Crystal	Symmetry	Case	Method	Remark	Result	measured
niobium vanadium chromium nitride Nb3VCrN5	R3m, #160	-	HSE06	-	calculated band gap 0.00 eV	-
Ru4Zn3Sn intermetallic	I4/mmm, #139	-	SevenNet-0 (machine-learned potential)	-	formation energy -0.04 eV per atom	-
carbon dioxide	P42/mnm, #136	at 3 GPa	LDA	doubtful	hole mass (harmonic mean over directions) 2.093 m_e	-
Hf2Pt2GaBi intermetallic	P-4m2, #115	-	PET-OMat-S+D3(BJ) (machine-learned potential)	without LO-TO splitting	highest zone-center phonon 191 cm⁻¹	-
aluminum gallium niobium oxide AlGaNb2O8	Cm, #8	+1% uniaxial strain along [001], other dimensions held	PBEsol	-	energy relative to the unstrained cell 1.005 meV/atom; uniaxial stress, positive in tension 3.030 GPa	-
O6 Se2 Zr1	P-3m1, #164	-	r2SCAN+D3(BJ)	-	calculated smallest direct gap 4.555 eV	-
niobium(II) sulfide	P-6m2, #187	-2% biaxial strain in the (10-10) plane	r2SCAN+rVV10+SOC	-	density of states within about 0.2 eV of the Fermi level 0.563 states/eV per atom; mean Fermi velocity 5.974 10⁵ m/s; energy relative to the unstrained cell 15.33 meV/atom; mean in-plane stress, positive in tension -8.043 GPa	-
Br1 Cl1 I4 Zr2	Pm, #6	at 6 GPa	r2SCAN+D3(BJ)	-	lattice constant a 6.579 Å; lattice constant b 6.131 Å; lattice constant c 6.510 Å; density 5.786 g/cm³; mean distance to the nearest neighbour 2.709 Å; shortest distance from I to its first shell of neighbours 2.828 Å	-
calcium tin selenide CaSn2Se3	Immm, #71	-	PBEsol	-	hole mass (harmonic mean over directions) 0.122 m_e	-
Rh4Ni3 intermetallic	Cm, #8	-	optB88-vdW	-	density of states within about 0.2 eV of the Fermi level 1.665 states/eV per atom; spin polarisation near the Fermi level -8.51 %; largest spin moment on one atom 0.425 μB	-
MgPd4Pt4 intermetallic	I4/mmm, #139	on the lattice of MgPd4Au4	r²SCAN	-	mean distance to the nearest neighbour 2.783 Å; mean distance from the Pt site to its 12 nearest neighbours 2.833 Å	-
lanthanum yttrium lutetium oxide La3YLu2O9	P3m1, #156	-3% biaxial strain in the (10-10) plane, other dimensions held	PBEsol	doubtful	hole mass (harmonic mean over directions) 3.192 m_e	-
GdYIn2Al4 intermetallic	P4/mmm, #123	-	MACE-MPA-0 (machine-learned potential)	-	elastic constant C44 52.78 GPa; Poisson's ratio (Hill average) 0.216; longitudinal speed of sound in a polycrystal 4.642 km/s; transverse speed of sound in a polycrystal 2.794 km/s; elastic Debye temperature 331.5 K	-
CoNi3	P-6m2	+1.5% biaxial strain in the (0001) plane, other dimensions held	PBEsol	-	magnetic moment 0.88 μB per atom	unstrained CoNi3 (alloy, Fm-3m): saturation moment per atom = 0.9625 μB (magnetic induction)
Li2 Si1 Te4 Zn1	P1, #1	-	PBEsol	-	density 4.578 g/cm³; mean distance to the nearest neighbour 2.575 Å; lattice constant a 7.154 Å; lattice constant b 7.204 Å; lattice constant c 9.267 Å; mean distance from the Zn site to its 3 nearest neighbours 2.640 Å	-
C1 Fe1 Si1	C2/m, #12	no spin	WC	-	density of states within about 0.4 eV of the Fermi level 0.608 states/eV per atom	-
C18H12F4	P-1, #2	-	non-SCC DFTB+LJ (tight binding)	doubtful	electron effective mass 5.58 electron masses	-
Ti2Ru7 intermetallic	Fmmm, #69	+1% uniaxial strain along [001]	CHGNet 0.3.0 (machine-learned potential)	-	energy relative to the unstrained cell 0.718 meV/atom; uniaxial stress, positive in tension 1.567 GPa	-
YTi2Co3 intermetallic	P4/mmm, #123	-	PBEsol	doubtful	density of states within about 0.2 eV of the Fermi level 0.938 states/eV per atom	-
zirconium copper sulfide ZrCu3S4	P-43m, #215	-	r²SCAN	-	formation energy -0.70 eV per atom	-
copper chromium tantalum sulfide Cu2Cr3TaS8	R-3m, #166	spins parallel	PBEsol	-	density of states within about 0.4 eV of the Fermi level 0.313 states/eV per atom; spin polarisation near the Fermi level 23.90 %; largest spin moment on one atom 2.457 μB	-
Ba1 Cs1 F1 Te1	P4/nmm, #129	-	AM05	doubtful: it includes the strain energy of another functional's geometry	formation energy -2.06 eV per atom	-
chromium titanium bromide CrTiBr5	Immm, #71	-	HSE06	-	magnetic moment 0.71 μB per atom	-
LiAlSnSe4	I-4	-	r2SCAN0	-	calculated smallest direct gap 3.608 eV; median energy of the optical transitions 7.347 eV	-